{"formula": "Zn2YSnN", "sg": "P4/mmm, No. 123", "case": "on the lattice of Mg2YSnN", "xc": "PBEsol", "calculated band gap [eV]": 0.0}
{"formula": "AlHfPd2", "sg": "P4/mmm", "case": "on the lattice of MgHfPd2", "xc": "WC", "density of states within about 0.2 eV of the Fermi level [states/eV per atom]": 0.743, "mean Fermi velocity [10⁵ m/s]": 4.781}
{"formula": "Ga3Al2BN6", "sg": "P3m1, No. 156", "xc": "evGW0@r2SCAN", "calculated smallest direct gap [eV]": 4.342}
{"formula": "V3Ir", "sg": "Fm-3m", "xc": "r²SCAN", "volume [Å³ per atom]": 13, "observed": "V3Ir (Pm-3n): volume = 13.70 Å³/atom (diffraction)"}
{"formula": "SNF", "sg": "P-421c, No. 114", "case": "at 4 GPa", "xc": "r2SCAN+D3(BJ)", "volume [Å³ per atom]": 12}
{"formula": "Ga7P3As2Sb2", "sg": "R3m", "case": "+2.4% shear strain between [11-20] and [0001]", "xc": "r²SCAN", "energy relative to the unstrained cell [meV/atom]": 1.658, "shear stress [GPa]": 0.951}
{"formula": "Sn3PtO8", "sg": "Immm, No. 71", "xc": "r²SCAN", "hole mass (harmonic mean over directions) [m_e]": 2.049, "shear modulus (Hill average) [GPa]": 96.68, "Young's modulus (Hill average) [GPa]": 252.9, "highest zone-centre vibration of the computed cell [cm⁻¹]": 778.9, "energy of mixing from PtO2 and SnO2 in the Pnnm structure [meV/atom]": 15.42, "Poisson's ratio (Hill average)": 0.308}
{"formula": "GaO", "sg": "Immm, No. 71", "xc": "PBEsol", "volume [Å³ per atom]": 13}
{"formula": "Ca2AuSb", "sg": "I4/mmm, No. 139", "xc": "N12-SX", "volume [Å³ per atom]": 26}
{"formula": "Ga4AlP2Sb3", "sg": "Cm, No. 8", "xc": "PBEsol", "volume [Å³ per atom]": 25}
{"formula": "Li9BiSb2", "sg": "Immm, No. 71", "xc": "PBEsol", "hole mass (harmonic mean over directions) [m_e]": 0.252, "shear modulus (Hill average) [GPa]": 26.13, "Young's modulus (Hill average) [GPa]": 61.84, "highest zone-centre vibration of the computed cell [cm⁻¹]": 400.4, "energy of mixing from Li3Sb and Li3Bi in the Fm-3m structure [meV/atom]": 1.212, "Poisson's ratio (Hill average)": 0.183}
{"formula": "Mg4ZnSe2Te3", "sg": "R3m, No. 160", "xc": "PBEsol", "electron effective mass [electron masses]": 0.17}
{"formula": "Sc7GaN8", "sg": "I4/mmm, No. 139", "xc": "r²SCAN", "remark": "without LO-TO splitting", "highest zone-center phonon [cm⁻¹]": 653}
{"formula": "SnSc4Se7", "sg": "P-3m1, No. 164", "xc": "rVV10", "elastic constant C13 [GPa]": 18.09, "elastic constant C33 [GPa]": 52.46, "elastic constant C44 [GPa]": 11.44, "Poisson's ratio (Hill average)": 0.281}
{"formula": "Li4Sr3SnSiN6", "sg": "Cm", "xc": "r²SCAN", "lowest optical phonon at the zone centre (negative if imaginary) [cm⁻¹]": 54.49, "mean electronic relative permittivity": 5.040, "long-wavelength refractive index (mean over directions)": 2.245}
{"formula": "KPF6", "sg": "Fm-3m, No. 225", "xc": "HSE06", "calculated band gap [eV]": 9.5}